Computed values

When B2 CoGa (at 9 gigapascals) is calculated with r2SCAN, the density of states within about 0.2 eV of the Fermi energy is 0.587 states/eV per atom, the Fermi-surface average of vF is 2.764 10⁵ m/s, the arithmetic mean of the Voigt and Reuss shear moduli is 97.01 GPa, the Hill Young's modulus EH is 256.9 GPa, the elastic stiffness constant C11 is 311.9 GPa and the elastic stiffness constant C12 is 208.7 GPa. When Ag5Al in P4/mmm (+1.5% uniaxial strain along [100]) is calculated with vdW-DF-C09, the density of states within about 0.2 eV of the Fermi energy is 0.272 states/eV per atom, the strain energy per atom is 0.349 meV atom⁻¹ and the uniaxial stress (tension positive) is 0.555 GPa. We ran MS1 on Y2InAl in Amm2 (on the lattice of Y2InSn) and found that its density of states within about 0.2 eV of the Fermi energy is 0.847 states/eV per atom. When LaCuPdIn in R3m (in the LaPtPdIn lattice) is calculated with LDA, the density of states within about 0.2 eV of the Fermi energy is 0.732 states/eV per atom and the Fermi-surface average of vF is 4.372 10⁵ m/s. When body-centered cubic Mo ((110) plane strained biaxially by +1.6%, remaining dimensions unchanged) is calculated with r2SCAN+D3(BJ), the density of states within about 0.2 eV of the Fermi energy is 0.574 states/eV per atom, the Fermi-surface average of vF is 8.105 10⁵ m/s, the direction-averaged Drude plasma frequency is 8.467 eV, the ρ0λ averaged over transport directions is 6.400 10⁻¹⁶ Ω m², the strain energy per atom is 15.19 meV atom⁻¹ and the average in-plane normal stress (+ tensile, − compressive) is 9.468 GPa. Measurements on Mo (Im-3m) find a product of resistivity and mean free path of 6.2 10⁻¹⁶ Ω m² (film, 295 K, by Fuchs' model, Fuchs-Sondheimer fit of resistivity against thickness). Measurements on unstrained Mo (Im-3m) find a plasma energy of 7.46 eV (Drude fit by eye to infrared optical constants). When CaAg2Ga3 in P6/mmm (in the CaPd2Ga3 lattice) is calculated with PBEsol, the density of states within about 0.2 eV of the Fermi energy is 0.242 states/eV per atom, the direction-averaged Drude plasma frequency is 6.291 eV, the basal-plane Drude plasma energy ħω_p is 6.318 eV, the c-axis Drude plasma frequency is 6.237 eV, the ρ0λ averaged over transport directions is 13.03 10⁻¹⁶ Ω m² and the product of resistivity and electron mean free path in the ab plane is 12.84 10⁻¹⁶ Ω m². When WSi3C4 in Amm2 (biaxial ε∥ = -1.5%, (001) plane) is calculated with GFN1-xTB (tight binding), the density of states within about 0.2 eV of the Fermi energy is 0.113 states/eV per atom, the strain energy per atom is 4.124 meV atom⁻¹ and the average in-plane normal stress (+ tensile, − compressive) is -4.154 GPa. When WRu2Ag in Cmcm is calculated with TM, the density of states within about 0.2 eV of the Fermi energy is 1.000 states/eV per atom. We ran PBEsol on Ti2TaNbC4 in P2/m and found that its density of states within about 0.2 eV of the Fermi energy is 0.301 states/eV per atom, its arithmetic mean of the Voigt and Reuss shear moduli is 215.1 GPa, its Hill Young's modulus EH is 520.1 GPa, its Poisson's ratio (Hill) is 0.209, its vL (polycrystal) is 8.397 km/s and its isotropic aggregate VS is 5.094 km/s. We ran LDA on TaMo2SiC4 in P3m1 and found that its density of states within about 0.2 eV of the Fermi energy is 0.127 states/eV per atom. We ran r2SCAN on ScTiN in P-6m2 (in the ScZrN lattice) (remark: doubtful: the average over energy may be far from the value at the Fermi level itself, and can even change the other way) and found that its density of states within about 0.2 eV of the Fermi energy is 0.554 states/eV per atom. When Ga3AsN2 in I-4m2 is calculated with r2SCAN, the density of states within about 0.2 eV of the Fermi energy is 0.073 states/eV per atom. When D019 Fe3Sn (+0.5% strain applied along the [1-100] axis) is calculated with r2SCAN, the density of states within about 0.2 eV of the Fermi energy is 0.535 states/eV per atom, the spin polarisation near the Fermi level is -32.02 % and the largest atomic spin magnetic moment is 2.797 Bohr magnetons. As measured, unstrained Fe3Sn (P63/mmc) has an ordered moment of 2.27 μB (single crystal, for Fe, 2 K, SQUID saturation magnetisation per Fe). When 1T-PdSe2 (+1% strain applied along the [0001] axis) is calculated with PBEsol, the density of states within about 0.2 eV of the Fermi energy is 0.416 states/eV per atom, the Fermi-surface average of vF is 5.813 10⁵ m/s, the strain energy per atom is 0.342 meV atom⁻¹ and the uniaxial stress (tension positive) is 0.598 GPa. We ran MS0 on ZrNbAl4 in F-43m (+1% biaxial strain in the (001) plane) and found that its density of states within about 0.2 eV of the Fermi energy is 0.368 states/eV per atom, its strain energy per atom is 2.902 meV atom⁻¹ and its average in-plane normal stress (+ tensile, − compressive) is 2.835 GPa. When RhCu2In in P4/mmm (uniaxially strained by +2.4% along [001], zero transverse strain) is calculated with LDA, the density of states within about 0.2 eV of the Fermi energy is 0.229 states/eV per atom, the Fermi-surface average of vF is 6.919 10⁵ m/s, the strain energy per atom is 5.100 meV atom⁻¹ and the uniaxial stress (tension positive) is 5.252 GPa.